* chalcopyrite zinc silicon diarsenide, -2% (100) biaxial strain: DFT (PBEsol) (remark: doubtful) orientationally averaged electronic relative permittivity εr,∞ 12.86, orientationally averaged refractive index in the long-wavelength limit 3.586 [experiment: unstrained ZnSiAs2 (I-42d): electronic permittivity 10.475 (along c); unstrained ZnSiAs2 (chalcopyrite, I-42d): refractive index 3.19 (at 10600 nm)]
* Y6ScInN8 (P2/m), +0.5% (001) biaxial strain: optB88-vdW volume 14.3 Å³ per atom
* W2MoGe3Si3 (I4mm): DFT-LDA (remark: doubtful: it includes the strain energy of another functional's geometry) formation enthalpy -0.27 eV atom⁻¹
* Ba2BiNbO6 (P4/mmm), pressurized to 12 GPa: DFT (PBE) change in cell volume -8.226 %
* InSb (indium(III) antimonide) (F-43m), at the lattice parameters of GaSb: DFT (PBE) (remark: without LO-TO splitting) highest phonon wavenumber at q = 0 (without LO–TO splitting) 213 cm-1 [experiment: unstrained InSb (F-43m): highest zone-centre phonon 179.5 cm⁻¹ (300 K, THz-TDS and far-FTIR reflectivity)]
* α-cristobalite silicon dioxide (P4_12_12), -0.5% [001] uniaxial strain: non-SCC DFTB (tight binding) total energy per atom referenced to zero strain 0.037 meV atom⁻¹, σ (uniaxial, tension positive) -0.179 GPa
* SnSiO4 (F-43m): DFT (PBEsol) volume 22.4 Å³ per atom
* Cs2PtCl4 (cesium tetrachloroplatinate(II)) (P4/mmm): GW (G0W0@PBE) calculated Eg^dir 4.673 eV
* MnFe3Ni3Co (Pmm2): WC N(E) within ~0.4 eV of EF 1.128 states/eV per atom, degree of spin polarisation around EF -37.90 %, maximum atom-resolved spin moment 2.948 μB
* TiVGe2 (Pmmm), at 3 GPa: DFT (PBEsol) d_max from Ge to its first coordination shell 2.906 Å, change in cell volume -2.025 %
* Na3AsSe3 (P2_13), -1.2% (001) biaxial strain: DFT (PBEsol) total energy per atom referenced to zero strain 1.213 meV atom⁻¹, average in-plane stress (σxx + σyy)/2 (tensile > 0) -0.472 GPa
* AgCuAl3 (Cm), +0.8% [100] uniaxial strain: r2SCAN meta-GGA a-axis lattice constant 8.875 Å, b-axis lattice constant 2.877 Å, unit-cell edge length c 6.898 Å, ρ 5.508 g/cc, mean NN distance 2.644 Å, shortest Cu nearest-neighbour distance 2.601 Å